1. TlGaTe2 (space group Ama2): PBEsol volume 38.2 Å³ per atom [experiment: TlGaTe2 (I4/mcm): volume 30.48 Å³/atom (diffraction)]
2. CrPd12 (space group No. 204): PET-OMat-S (machine-learned potential) (remark: not the ground state) longitudinal speed of sound in a polycrystal 4.571 km/s, transverse speed of sound in a polycrystal 2.074 km/s, elastic Debye temperature 279.2 K